First-principles data

1. BiSbO4 [I41/a]: r2SCAN+D3(BJ) formation energy -1.43 eV per atom
2. PtTi$_{8}$Zn$_{3}$ [C2/m, no. 12]: r2SCAN meta-GGA formation energy -0.34 eV per atom
3. CuO$_{8}$ScW$_{2}$ [C2/c, no. 15]: HSE06 hybrid DFT formation energy -2.26 eV per atom
4. Bi$_{2}$O$_{8}$Sb$_{4}$Te [P-1, no. 2]: r2SCAN meta-GGA formation energy -1.18 eV per atom
5. O$_{4}$SiW [I4$_{1}$md, no. 109]: r2SCAN+rVV10 formation energy -2.33 eV per atom
6. I$_{4}$InNaRb$_{2}$ [P2/m, no. 10]: PET-MAD-S 1.6 (machine-learned potential) formation energy -1.46 eV per atom
7. CrB-type SiSr: MACE-MPA-0 (machine-learned potential) formation energy -0.48 eV per atom; vs experimental value: formation enthalpy -103.4 kJ/mol (powder, 298 K, Knudsen effusion mass spectrometry and weight loss)
8. Ge$_{3}$Ru$_{6}$SiZn$_{2}$ [I4mm, no. 107]: r2SCAN meta-GGA formation energy -0.25 eV per atom
9. ScZn2 [P-62m]: SevenNet-0 (machine-learned potential) (remark: doubtful: it relaxed to a cell whose proportions differ from the given one's by over 8%) formation energy -0.38 eV per atom
10. CdMgO$_{7}$Zn$_{5}$ [R3m, no. 160]: r2SCAN meta-GGA formation energy -1.71 eV per atom
11. Ca2Co3Au [R-3m]: r2SCAN+rVV10 formation energy -0.09 eV per atom
12. SbZr$_{3}$ [Pm-3m, no. 221]: PET-OMat-S (machine-learned potential) formation energy -0.41 eV per atom
13. Cu$_{2}$GeP$_{4}$Sn [I-4, no. 82]: r2SCAN meta-GGA formation energy -0.07 eV per atom
14. ordered AlP$_{0.5}$Sb$_{0.5}$ [C2/m, no. 12]: DFT (PBEsol) formation energy -0.17 eV per atom
15. Hf$_{3}$SnZn$_{2}$ [P4/mmm, no. 123]: optB88-vdW formation energy -0.12 eV per atom
16. ordered CdSe$_{0.2}$Te$_{0.8}$ [R-3m, no. 166]: SevenNet-0 (machine-learned potential) formation energy -0.34 eV per atom
17. CsRb2Na3Sb2 [R-3m]: MACE-MPA-0 (machine-learned potential) formation energy -0.37 eV per atom
18. AuCuSi [F-43m, no. 216]: DFT (PBEsol) formation energy -0.02 eV per atom
19. AlSi$_{2}$Zr$_{2}$ [Immm, no. 71]: DFT (PBEsol) formation energy -0.82 eV per atom
20. Cd$_{4}$STe$_{4}$Zn [R3m, no. 160]: PBEsol+D3(BJ) (remark: doubtful: it includes the strain energy of another functional's geometry) formation energy -0.31 eV per atom
21. InSSbSe$_{2}$ [P3m1, no. 156]: DFT-LDA formation energy -0.42 eV per atom
22. CuW$_{5}$ [P4/mmm, no. 123]: HSE06 hybrid DFT (remark: doubtful: it includes the strain energy of another functional's geometry) formation energy 0.28 eV per atom
23. MnNaSe$_{2}$ [I-4m2, no. 119]: MACE-MPA-0 (machine-learned potential) formation energy -0.63 eV per atom
24. Ag2ZnGeSe2S2 [C2]: DFT (PBEsol) formation energy -0.32 eV per atom
25. B$_{4}$MgSc [Pmmm, no. 47], superlattice with 1/1 periodicity: HSE06 hybrid DFT (remark: doubtful: it includes the strain energy of another functional's geometry) formation energy -0.53 eV per atom
26. Ag$_{4}$GeO$_{6}$Si [Cm, no. 8]: r2SCAN meta-GGA formation energy -1.17 eV per atom
27. AsBi$_{2}$Ca$_{4}$Mg$_{2}$Sb [Cm, no. 8]: DFT (PBEsol) formation energy -0.87 eV per atom
28. Ta4AlGe [I422]: rSCAN formation energy -0.30 eV per atom
29. MoN$_{4}$Nb$_{3}$Ti$_{4}$ [I4mm, no. 107]: AM05 (remark: doubtful: it includes the strain energy of another functional's geometry) formation energy -1.08 eV per atom
30. Ag$_{4}$Al [Immm, no. 71]: DFT-LDA (remark: doubtful: it includes the strain energy of another functional's geometry) formation energy -0.05 eV per atom
31. HfSi [P6$_{3}$/mmc, no. 194]: DFT-LDA (remark: doubtful: it includes the strain energy of another functional's geometry) formation energy -0.10 eV per atom; vs experimental value: HfSi (Pnma): formation enthalpy -34 kcal/mol (298 K, listed as formation energy)
32. MgS$_{3}$Te$_{3}$Zn$_{5}$ [P3m1, no. 156]: vdW-DF3-opt1 formation energy -0.63 eV per atom